First-principles data

ZrP in P63/mmc, on the lattice of ZrAs
functional: PET-OMat-S (machine-learned potential)
lowest optical-branch frequency at the BZ center (negative for an imaginary mode): 82.50 cm-1

CsSrF3 in Pm-3m
functional: DFT (PBEsol)
remark: doubtful
direction-averaged hole mass mh (harmonic mean): 1.531 m_e

ZrBrCl in P4/nmm, no. 129, in the unit cell of TiBrCl
functional: DFT (PBE)
DOS within ~0.2 eV of EF: 1.531 states/eV per atom

zinc-blende GaAs
functional: DFT (PBE)
bulk modulus B0: 59 GPa
observed: bulk modulus 75.5 GPa

Mg-Ag-Cu compound MgAgCu in Imma, no. 74
functional: DFT (PBE)
remark: doubtful: the cell isn't fully relaxed
V/N: 17.3 Å3/atom

LiC in Immm, +3% biaxial strain in the (010) plane, other dimensions held
functional: GLLB-SC
remark: doubtful: the differences between the cells may be largely numerical noise or rounding
electron effective mass: 0.75 m_e

Fe-Co-Ni compound Fe3Co3Ni4 in P4mm, no. 99
functional: MACE-MPA-0 (machine-learned potential)
formation energy per atom: -0.02 eV atom⁻¹

Li-Au-Ag-Sn compound Li2AuAgSn2 in P-6m2, no. 187, -2% equibiaxial strain in (0001)
functional: DFT-LDA
a: 4.540 Å
unit-cell parameter c: 5.985 Å
mass density: 8.644 g/cm3
avg. NN distance rNN: 2.741 Å
d_min(Sn–first shell): 2.621 Å
longest Sn bond length in the first coordination shell: 3.021 Å

MoWO4 (molybdenum tungsten oxide) in Cmmm, no. 65
functional: DFT (PBEsol)
V/N: 10.9 Å3/atom

LaCrGe3 (lanthanum chromium germanide) in P63/mmc, no. 194, -1% equibiaxial strain in (0001)
functional: revPBE
DOS within ~0.2 eV of EF: 0.351 states/eV per atom
electron spin polarization in an energy window around EF: -59.50 %
highest spin magnetic moment among all atomic sites: 1.383 μ_B
observed: unstrained LaCrGe3 (hexagonal perovskite, P63/mmc): ordered moment 1.4 μB (for Cr, 5 K, neutron powder diffraction)

Sn5MgO6 (tin magnesium oxide) in P4mm, no. 99, +1.6% equibiaxial strain in (001)
functional: PBE0@PBE
calculated bandgap: 1.81 eV

ZrSi3CGe3 in R3m
functional: DFT (PBE)
V/N: 19.0 Å3/atom

Sr2ZrSnO6 (strontium zirconium tin oxide) in P4/mmm, no. 123
functional: HSE06@PBE
calculated bandgap: 4.39 eV

Sn2GeSeTe2 in P3m1, no. 156
functional: AM05
calculated smallest valence-to-conduction band gap at the same k-point: 0.227 eV

Tl2InI3 (thallium indium iodide) in Cmmm, no. 65
functional: DFT (PBEsol)
longest I bond length in the first coordination shell: 3.585 Å

Zr6AlSiC4 in P-6m2, no. 187
functional: PET-MAD-S 1.6 (machine-learned potential)
remark: without LO-TO splitting
highest phonon wavenumber at q = 0 (without LO–TO splitting): 618 cm-1